Compound, Space group, System, Theory, Remark, Highest optical phonon frequency at Γ [cm^-1], observed
monoclinic As1 In3 S2 Se4, "Cm, No. 8", -, rVV10, without LO-TO splitting, 242, -
monoclinic Ru1 Ta5, "C2/m, No. 12", +3% strain applied along the [010] axis, PBEsol, without LO-TO splitting, 204, -
trigonal Bi1 Hg1 P1, "P3m1, No. 156", -, PET-OMAD-S (machine-learned potential), without LO-TO splitting, 205, -
orthorhombic K1 Na1 O1, "Cmce, No. 64", -, HSE06, without LO-TO splitting, 411, -
CaMgSn, Pnma, -, PBEsol, without LO-TO splitting, 248, -
orthorhombic Al1 Cd2, "Cmmm, No. 65", keeping the Zn₂Al lattice, PBEsol, without LO-TO splitting, 328, -
tetragonal B1 Ni1 Rh2 Ti1, "P4/mmm, No. 123", -, PBEsol, without LO-TO splitting, 660, -
In2O3, C2/m, +3% uniaxial strain along [100], PET-OMAD-S (machine-learned potential), without LO-TO splitting, 600, "In2O3 (Ia-3): highest zone-centre phonon = 636 cm⁻¹ (at 10 K, by Raman spectroscopy, on a single crystal)"
tetragonal Ga2 Te5, "I4/m, No. 87", "+2.25% [100] uniaxial strain, lateral dimensions fixed", HSE06, without LO-TO splitting, 236, -
AgHg2InS4, I-42m, +2% uniaxial strain along [001], PET-MAD-S 1.6 (machine-learned potential), without LO-TO splitting, 297, -
HgF2, Pnma, +1% uniaxial strain along [100], r2SCAN, without LO-TO splitting, 385, -
tetragonal Cu1 Pd2 V1, "P4/mmm, No. 123", -, HSE06, without LO-TO splitting, 264, -